| crystal | symmetry | system | functional | volume [Å³/atom] | experiment |
|---|---|---|---|---|---|
| NiSi2 | Fm-3m | - | optB88-vdW | 13.6 | volume 13.17 Å³/atom (diffraction) |
| Cs₃K₂AgSb₂ | R-3m, no. 166 | -3% (0001) biaxial strain | r²SCAN+SOC | 39.7 | - |